Computed values

[r2SCAN] Sr2CuSO6 (space group I4/m): max. atomic spin moment ms = 0.619 μ_B
[r2SCAN] OsSc2LiO6 (space group P2_1/c, no. 14): max. atomic spin moment ms = 2.118 μ_B
[PBEsol] WZn2MnO6 (space group P1, no. 1), magnetic ordering: 120° spiral: max. atomic spin moment ms = 4.232 μ_B, energy relative to the ferromagnetically initialized state = -26.94 meV per Mn atom
[revM06] VRaF6 (space group R-3m, no. 166): max. atomic spin moment ms = 0.988 μ_B
[HSE06] Fe4Sb5O13 (space group P-1, no. 2), constrained to the Fe4As5O13 lattice: max. atomic spin moment ms = 4.168 μ_B
[HSE06] MgMnSe2 (space group P-4m2): max. atomic spin moment ms = 4.492 μ_B
[HSEsol] MoCs2I3Br3 (space group P-3m1, no. 164): max. atomic spin moment ms = 1.782 μ_B
[PBEsol] Mn2As2O7 (space group C2/m), spins alternating (100) planes: max. atomic spin moment ms = 4.320 μ_B, E − EFM (FM-initialized reference) = -28.85 meV per Mn atom
[PBEsol] SnCoF6 (space group I4/m, no. 87), ferromagnetically ordered: max. atomic spin moment ms = 2.610 μ_B
[HSE06] MgZnV2O6 (space group Amm2), spins up-up-down: max. atomic spin moment ms = 1.029 μ_B
[r2SCAN] RbCoBiCl6 (space group P312), spins ferromagnetic: max. atomic spin moment ms = 2.603 μ_B
[HSE06] Sn2CrO6 (space group P4_2/mnm, no. 136), -0.8% [110] uniaxial strain: max. atomic spin moment ms = 2.061 μ_B
[LDA+U] VInCsCl6 (space group P312, no. 149), AFM ↑↓↑↓: max. atomic spin moment ms = 2.376 μ_B, energy relative to the ferromagnetically initialized solution = 0.007 meV per V atom
[LDA] BiMnRb (space group P4/nmm, no. 129): max. atomic spin moment ms = 3.543 μ_B, MCA energy (positive for easy-axis anisotropy) = 0.417 meV atom⁻¹, uniaxial magnetocrystalline anisotropy constant Ku (positive for easy axis) = 2.262 MJ/m³, orbital magnetic moment of the most magnetic element = 0.126 μ_B; vs measured: ordered moment = 4.24 μB (for Mn, at 4.2 K, by neutron diffraction, on a powder)
[r2SCAN+rVV10] O'3-NiNaO2 (space group C2/m, no. 12), -0.75% (001) biaxial strain: max. atomic spin moment ms = 0.841 μ_B; vs measured: unstrained NiNaO2 (monoclinic Jahn-Teller distorted layered structure, C2/m): ordered moment = 1 μB (powder, for Ni, neutron diffraction)
[MS2] VHfSi4C6 (space group Cm, no. 8): max. atomic spin moment ms = 0.941 μ_B
[LDA+U] NiCdO2 (space group Pmmm, no. 47): max. atomic spin moment ms = 1.673 μ_B
[PBEsol] YGdO4 (space group Cm, no. 8), constrained to the LuYO4 lattice: max. atomic spin moment ms = 6.772 μ_B
[rev-vdW-DF2] RhNiKCl6 (space group P-31m, no. 162): max. atomic spin moment ms = 1.249 μ_B
[LDA] CrRaS2 (space group P4/nmm, no. 129), ferromagnetic (110) planes stacked antiferromagnetically: max. atomic spin moment ms = 3.196 μ_B
[HSE06] FeZrF6 (space group Fm-3m): max. atomic spin moment ms = 3.750 μ_B
[HSE06] SnIn2MnO6 (space group R3, no. 146), +1.5% (10-10) biaxial strain: max. atomic spin moment ms = 4.587 μ_B
[PBE0] CdFeC2O6 (space group R-3), spins alternating (10-11) planes: max. atomic spin moment ms = 3.601 μ_B
[r2SCAN] AuPd4Fe (space group Pmmm, no. 47), magnetic ordering: 90° spiral: max. atomic spin moment ms = 3.544 μ_B, ΔE vs. the FM-start solution = 79.90 meV per Fe atom
[HSE06+D3(BJ)] beta-O (space group R-3m): max. atomic spin moment ms = 0.828 μ_B
[PBEsol] Al4CoZnO8 (space group F-43m, no. 216): max. atomic spin moment ms = 2.417 μ_B, Hill-averaged Poisson ratio = 0.292, isotropic aggregate VP = 8.607 km/s, speed of sound (shear waves, polycrystal) = 4.666 km/s, elastic-constant Debye temperature TD = 733.1 K
[LDA] calcite-type FeBO3, +1% [0001] uniaxial strain: max. atomic spin moment ms = 4.011 μ_B; vs measured: unstrained FeBO3 (R-3c): ordered moment = 4.7 μB (for Fe, 77 K)
[PBEsol+SOC] TiMnCl6 (space group R-3, no. 148): max. atomic spin moment ms = 4.370 μ_B, highest atom-resolved orbital moment mL in absolute value = 0.002 μ_B
[OFR2] PdPt2Co (space group P4/mmm, no. 123), collinear uudd ordering: max. atomic spin moment ms = 1.883 μ_B
[TASK] CoAgCl3 (space group Cmc2_1, no. 36): max. atomic spin moment ms = 2.617 μ_B
[HSE06] RuPrBa2O6 (space group P4/mmm, no. 123), +3% [100] uniaxial strain: max. atomic spin moment ms = 1.506 μ_B; vs measured: unstrained RuPrBa2O6 (P21/c): ordered moment = 2.2 μB (for Pr, give or take 0.1, at 7 K, by neutron diffraction)
[HSE06] CrInFBrCl (space group Pmm2, no. 25), ferromagnetically ordered: max. atomic spin moment ms = 3.704 μ_B